DFT-HSE06 predicts that a (0 0 1)-oriented HfCrSi surface (No. 62) (11.7 Å thick) (remark: doubtful: it includes the strain energy of another functional's geometry) has a surface energy of 2.87 J/m².
DFT-PBEsol predicts that a N_C center (next to 4 Sn) in GeSiCSn (No. 25) (1 out of 8) has a density of states within about 0.4 eV of the Fermi level of 0.248 states/eV per atom.
DFT (LDA) predicts that a Sb_Si center (next to 8 Mo and 2 Si) in T1-pentamolybdenum trisilicide (1 out of 18) (remark: doubtful: it includes the strain energy of another functional's geometry) has a substitution energy of 3.33 eV.
DFT-r2SCAN predicts that Si substituting for Al in Ti2AlN (P63/mmc) (12.5% Si) has a lattice constant a of 2.974 Å, a lattice constant c of 13.52 Å, a mean distance from the doped site to its 12 nearest neighbours of 2.868 Å and a change in volume per atom of -0.901 %.
r²SCAN-L gives Y2C2Se (P-1) a density of states within about 0.4 eV of the Fermi level of 0.302 states/eV per atom.
PET-OMAD-S (machine-learned potential) predicts that Ta2W3Al6 (No. 38) (remark: doubtful: the cell and its end members may not have kept one structure) has an energy of mixing from Ta5Al6 and W5Al6 in the Cmmm structure of 1.005 meV/atom.
BEEF-vdW gives a (11-20)-oriented ScZr2Rh4Zn surface (No. 166) (11.2 Å thick) (remark: doubtful: it includes the strain energy of another functional's geometry) a surface energy of 1.59 J/m².
MACE-MPA-0 (machine-learned potential) gives In substituting for Mg in MgLa5Sc2 (I4mm) (1 in 4) (remark: doubtful: the cells may differ in a second way, such as a distortion that only some of them made, so their differences needn't come from the stated change) a substitution energy of -0.90 eV.
DFT (LDA) gives a (0 1 0)-oriented Ti4CuSi4 surface (No. 12) (5.4 Å thick) a density of states within about 0.2 eV of the Fermi level of 1.055 states/eV per atom.
PBEsol+U predicts that a (0 0 1)-oriented VAlF5 surface (No. 71) (11.3 Å thick) has an ionization energy of 6.83 eV.
MS-B86bl predicts that a Sb_Sn center (9-fold site) in LaRh6Sn4 (No. 187) (1 out of 12) (remark: doubtful: it includes the strain energy of another functional's geometry) has a substitution energy of -0.46 eV.
EAM (force field) gives Fe2Co3Pd3 (No. 2) a volume of 12.7 Å³ per atom.
DFT-r2SCAN gives Y3Co2Sn3 (C2/m) a volume of 22.2 Å³ per atom.
PET-OMat-S (machine-learned potential) gives CsBeCl3 (No. 12) a shear modulus (Hill average) of 3.98 GPa, a Young's modulus (Hill average) of 10.39 GPa, a Poisson's ratio (Hill average) of 0.306, a longitudinal speed of sound in a polycrystal of 2.308 km/s, a transverse speed of sound in a polycrystal of 1.221 km/s and an elastic Debye temperature of 129.5 K.
MACE-MPA-0 (machine-learned potential) gives a (1 1 0)-oriented ordered RuGe0.5Sn0.5 surface (No. 123) (4.4 Å thick) a surface energy of 1.10 J/m².
DFT-HSE06 predicts that a (110) film of BaSrIn (approximately 14 Å thick, with Na on the outermost Ba sites) has a density of states within about 0.2 eV of the Fermi level of 1.089 states/eV per atom.
DFT-PBEsol predicts that RuRh8 (I4/mmm) has a lowest optical phonon at the zone centre (negative if imaginary) of 150.1 cm⁻¹.
DFT-r2SCAN gives a Hg_Al center (next to 3 Al and 8 Cu) in eta2-AlCu (x_Hg = 5%) a density of states within about 0.4 eV of the Fermi level of 0.210 states/eV per atom.
DFT-r2SCAN predicts that a (0 1 0)-oriented Sc6SiSe3S2 surface (No. 12) (16.8 Å thick) has a surface energy of 1.02 J/m².
DFT-PBEsol gives a neutral In_i center in InMnTiS3 (No. 63) (supercell size: 36 atoms) (remark: not the ground state) a largest shift of a host atom of 2.324 Å.
AM05 predicts that a neutral Ge-on-Si antisite (site 2 of 2) in SnGe3Si (Cm) (30-atom cell) has a density of states within about 0.4 eV of the Fermi level of 0.068 states/eV per atom.
HISS gives a Co_Ti center in titanium trisulphide (TiS3) (No. 11) (x_Co = 12.5%) (remark: doubtful: the run may have ended in a false, metastable or unconverged electronic or spin state) a calculated widest gap near the Fermi level of 1.316 eV and a largest spin moment on one atom of 0.319 μB. Measurements on undoped TiS3 (P21/m) find an optical gap of 1.0 eV (rounded literature value).
r²SCAN+rVV10 gives a sheet of Mg2MnCl6 an ionization energy of 6.92 eV.
DFT-PBEsol gives a (1 0 0)-oriented RbCuFCl2 surface (No. 140) (7.3 Å thick) (remark: doubtful: the k-mesh, or the interpolation on it, may be too coarse) a density of states within about 0.2 eV of the Fermi level of 0.198 states/eV per atom.